CuBSe2 (P3m1) was studied in LDA (remark: without LO-TO splitting), where its highest zone-center phonon frequency equals 666 cm-1.

CaF2 (Fm-3m) was studied in PBEsol (remark: without LO-TO splitting), where its highest zone-center phonon frequency equals 319 cm-1. Experimentally, CaF2 (Fm-3m) has a highest zone-centre phonon of 320 cm⁻¹ (fluorite, Raman spectroscopy).

Pb2ZrHfO6 (R3m) was studied in MACE-MPA-0 (machine-learned potential) (remark: without LO-TO splitting), where its highest zone-center phonon frequency equals 755 cm-1.

4H diamond (C) (+1.6% strain along [0001], no Poisson relaxation) was studied in PBEsol (remark: without LO-TO splitting), where its highest zone-center phonon frequency equals 1302 cm-1. In experiments on unstrained C (diamond, Fd-3m), the highest zone-centre phonon is 1332 cm⁻¹ (single crystal, T2g, Raman).

Al2PAs (R3m) (under biaxial strain of -1% in the (0001) plane) was studied in PBEsol (remark: without LO-TO splitting), where its highest zone-center phonon frequency equals 422 cm-1.

Within PBEsol, C40 CrSi2 (P6_222) (remark: without LO-TO splitting) is found to have a highest zone-center phonon frequency of 482 cm-1. Measurements on it find a highest zone-centre phonon of 456 cm⁻¹ (single crystal, 295 K, circularly polarised Raman).

Within PBEsol, Ge7Si (P3m1) (under biaxial strain of +1% in the (0001) plane) (remark: without LO-TO splitting) is found to have a highest zone-center phonon frequency of 382 cm-1.

Within r²SCAN, SnPbS2 (P4/mmm) (+4.5% shear strain between [110] and [001]) (remark: without LO-TO splitting) is found to have a highest zone-center phonon frequency of 132 cm-1.

2H-SnS2 (P-3m1) (-1% biaxial strain in the (0001) plane) was studied in MACE-MPA-0+D3(BJ) (machine-learned potential) (remark: without LO-TO splitting), where its highest zone-center phonon frequency equals 327 cm-1. As measured, unstrained SnS2 (P-3m1) has a highest zone-centre phonon of 339 cm⁻¹ (single crystal, room-temperature far-infrared reflectivity).

Within PET-OMAD-S (machine-learned potential), AlBAs2 (R3m) (remark: without LO-TO splitting) is found to have a highest zone-center phonon frequency of 624 cm-1.

Within rev-vdW-DF2, cinnabar HgTe (1 GPa) (remark: without LO-TO splitting) is found to have a highest zone-center phonon frequency of 159 cm-1. Experimentally, HgTe (zinc blende, F-43m) has a highest zone-centre phonon of 116 cm⁻¹ (film, 1.5 K, resonant Raman scattering).

Within r²SCAN, NiO (P4_2/mmc) ([100] axis strained uniaxially by -2%) (remark: without LO-TO splitting) is found to have a highest zone-center phonon frequency of 703 cm-1. Measurements on unstrained NiO (R-3m) find a highest zone-centre phonon of 398.6 cm⁻¹ (295 K, infrared reflectivity).

Within SevenNet-0 (machine-learned potential), Pb2NbSnO6 (P4/mmm) (remark: without LO-TO splitting) is found to have a highest zone-center phonon frequency of 624 cm-1.

Within MACE-MPA-0 (machine-learned potential), HfTi2VSi4 (Pmm2) (remark: without LO-TO splitting) is found to have a highest zone-center phonon frequency of 387 cm-1.

K2HgO2 (I4/mmm) ([110] axis strained uniaxially by +0.5%) was studied in PBEsol (remark: without LO-TO splitting), where its highest zone-center phonon frequency equals 616 cm-1.

Within MACE-MPA-0 (machine-learned potential), In2TeS (Fmmm) (remark: without LO-TO splitting) is found to have a highest zone-center phonon frequency of 305 cm-1.

Cd4S3Se (Pmm2) was studied in Stillinger-Weber (force field) (remark: without LO-TO splitting), where its highest zone-center phonon frequency equals 375 cm-1.

Cd4SSe2Te (P3m1) (under biaxial strain of +2% in the (0001) plane, other dimensions fixed) was studied in PBEsol (remark: without LO-TO splitting), where its highest zone-center phonon frequency equals 258 cm-1.

Within GFN1-xTB (tight binding), TiS (P-6m2) (+2% strain along [0001], no Poisson relaxation) (remark: without LO-TO splitting) is found to have a highest zone-center phonon frequency of 275 cm-1.

AuAgZn2 (Fm-3m) was studied in PBE (remark: without LO-TO splitting), where its highest zone-center phonon frequency equals 142 cm-1.

GeSnO3 (Amm2) was studied in PBE (remark: without LO-TO splitting), where its highest zone-center phonon frequency equals 658 cm-1.

GeSi5 (P2/m) (2 GPa) was studied in SevenNet-0 (machine-learned potential) (remark: without LO-TO splitting), where its highest zone-center phonon frequency equals 413 cm-1.

InSbS2 (P-6m2) was studied in PET-MAD-S 1.6 (machine-learned potential) (remark: without LO-TO splitting), where its highest zone-center phonon frequency equals 287 cm-1.

Within RPBE, an ultrathin sheet of CdF2 (uniaxial strain of +3.2% parallel to the shortest primitive vector, no Poisson relaxation) (remark: without LO-TO splitting) is found to have a highest zone-center phonon frequency of 306 cm-1.